Calculations on MnUO4 (Cmmm) with r²SCAN yield a site magnetic moment (max.) of 3.96 μB, a spontaneous magnetization of 0.75 T, an absolute DOS spin polarization at E_F of 99 % and a ferromagnetic stabilization energy relative to the lowest competing magnetic order of 13 meV per magnetic atom.
Calculations on tetragonal Nd7O8Te2 (I4mm) with r2SCAN+D4 (remark: 4f moments left out; the magnetic order is undecided) yield a site magnetic moment (max.) of 0.03 μB, a spontaneous magnetization of 0.02 T and an absolute DOS spin polarization at E_F of 8 %.
With r2SCANh, we obtain for triclinic Cu11MnSiO4(PO4)3 (P1) a site magnetic moment (max.) of 4.07 μB, a spontaneous magnetization of 0.00 T and a ferromagnetic stabilization energy relative to the lowest competing magnetic order of -2 meV per magnetic atom.
Calculations on triclinic EuAg23MgRh7F48 (P1) with r²SCAN (remark: the magnetic order is undecided) yield a site magnetic moment (max.) of 6.43 μB, a spontaneous magnetization of 0.07 T, an absolute DOS spin polarization at E_F of 71 % and a ferromagnetic stabilization energy relative to the lowest competing magnetic order of 0.0 meV per magnetic atom.
With r²SCAN, we obtain for hexagonal Ba5Ru2O10 (P63/mmc) a site magnetic moment (max.) of 1.43 μB, a spontaneous magnetization of 0.00 T and a ferromagnetic stabilization energy relative to the lowest competing magnetic order of -43 meV per magnetic atom.
Calculations on Mg3MnO4 (I4/mmm) with r2SCAN+U yield a site magnetic moment (max.) of 4.16 μB, a spontaneous magnetization of 0.00 T and a ferromagnetic stabilization energy relative to the lowest competing magnetic order of -48 meV per magnetic atom.
With r²SCAN, we obtain for trigonal Ni10Cu8O (P-3m1) (remark: the magnetic order is undecided) a site magnetic moment (max.) of 0.83 μB, a spontaneous magnetization of 0.38 T, an absolute DOS spin polarization at E_F of 58 % and a ferromagnetic stabilization energy relative to the lowest competing magnetic order of 0.0 meV per magnetic atom.
With r²SCAN, we obtain for K3Yb(OH)6 (C2/c) (remark: the magnetic order is undecided) a site magnetic moment (max.) of 0.93 μB, a spontaneous magnetization of 0.06 T and a ferromagnetic stabilization energy relative to the lowest competing magnetic order of 0.0 meV per magnetic atom.
With r²SCAN, we obtain for orthorhombic chromic phosphate (Imma) a site magnetic moment (max.) of 2.42 μB, a spontaneous magnetization of 0.00 T and a ferromagnetic stabilization energy relative to the lowest competing magnetic order of -11 meV per magnetic atom. Experiment gives CrPO4 (Cmcm) an ordered moment of 2.55 μB (for Cr, 5 K, powder neutron diffraction).
With r²SCAN, we obtain for orthorhombic TlHgGe2O7 (Imma) a site magnetic moment (max.) of 0.33 μB, a spontaneous magnetization of 0.09 T, an absolute DOS spin polarization at E_F of 100 % and a ferromagnetic stabilization energy relative to the lowest competing magnetic order of 24 meV per magnetic atom.
Calculations on ScCr5Te9 (P6322) with r2SCAN+rVV10 yield a site magnetic moment (max.) of 3.49 μB, a spontaneous magnetization of 0.46 T, an absolute DOS spin polarization at E_F of 94 % and a ferromagnetic stabilization energy relative to the lowest competing magnetic order of 35 meV per magnetic atom.
With r²SCAN, we obtain for monoclinic Na2ZnNiO4 (P2/m) (remark: the magnetic order is undecided) a site magnetic moment (max.) of 0.07 μB, a spontaneous magnetization of 0.01 T and a ferromagnetic stabilization energy relative to the lowest competing magnetic order of 1 meV per magnetic atom.
Calculations on monoclinic NaCa6GdF16 (Cm) with r²SCAN (remark: the magnetic order is undecided) yield a site magnetic moment (max.) of 6.70 μB.
Calculations on monoclinic Cs5Ge3 (C2) with r²SCAN yield a site magnetic moment (max.) of 0.05 μB, a spontaneous magnetization of 0.00 T and an absolute DOS spin polarization at E_F of 0.00 %.
With r²SCAN, we obtain for orthorhombic VP2O7 (Fdd2) a site magnetic moment (max.) of 0.70 μB, a spontaneous magnetization of 0.00 T and a ferromagnetic stabilization energy relative to the lowest competing magnetic order of -1 meV per magnetic atom.
With r²SCAN, we obtain for hexagonal TaSi2N4 (P63/mmc) a site magnetic moment (max.) of 0.28 μB, a spontaneous magnetization of 0.00 T and a ferromagnetic stabilization energy relative to the lowest competing magnetic order of -46 meV per magnetic atom.
With r²SCAN, we obtain for CuCoVO6 (P21) a site magnetic moment (max.) of 0.88 μB, a spontaneous magnetization of 0.00 T and a ferromagnetic stabilization energy relative to the lowest competing magnetic order of -13 meV per magnetic atom.
Calculations on KNb4O4N (P4/mmm) with r²SCAN (remark: the magnetic order is undecided) yield a site magnetic moment (max.) of 0.05 μB, a spontaneous magnetization of 0.02 T, an absolute DOS spin polarization at E_F of 2 % and a ferromagnetic stabilization energy relative to the lowest competing magnetic order of 0.0 meV per magnetic atom.
With r²SCAN, we obtain for Ta2Co9Ga (P-3m1) a site magnetic moment (max.) of 1.54 μB, a spontaneous magnetization of 0.65 T, an absolute DOS spin polarization at E_F of 81 % and a ferromagnetic stabilization energy relative to the lowest competing magnetic order of 11.4 meV per magnetic atom.
With r²SCAN, we obtain for tetragonal SrLaCuO4 (I4mm) a site magnetic moment (max.) of 0.77 μB, a spontaneous magnetization of 0.00 T and a ferromagnetic stabilization energy relative to the lowest competing magnetic order of -153 meV per magnetic atom.
Calculations on rhombohedral Ni37MnO38 (R-3) with r2SCAN+U yield a site magnetic moment (max.) of 4.17 μB, a spontaneous magnetization of 0.05 T and a ferromagnetic stabilization energy relative to the lowest competing magnetic order of -108 meV per magnetic atom.
Calculations on monoclinic NbIn32Sn16Te15 (P2) with r2SCAN+rVV10 yield a site magnetic moment (max.) of 1.75 μB and a spontaneous magnetization of 0.03 T.
With r2SCAN+rVV10, we obtain for tetragonal BiNi5S4 (P4/mmm) a site magnetic moment (max.) of 0.44 μB, a spontaneous magnetization of 0.00 T, an absolute DOS spin polarization at E_F of 0.00 % and a ferromagnetic stabilization energy relative to the lowest competing magnetic order of -23 meV per magnetic atom.
With r²SCAN, we obtain for hexagonal NaWN2 (P63/mmc) (remark: the magnetic order is undecided) a site magnetic moment (max.) of 0.20 μB, a spontaneous magnetization of 0.00 T, an absolute DOS spin polarization at E_F of 0.00 % and a ferromagnetic stabilization energy relative to the lowest competing magnetic order of 0.0 meV per magnetic atom.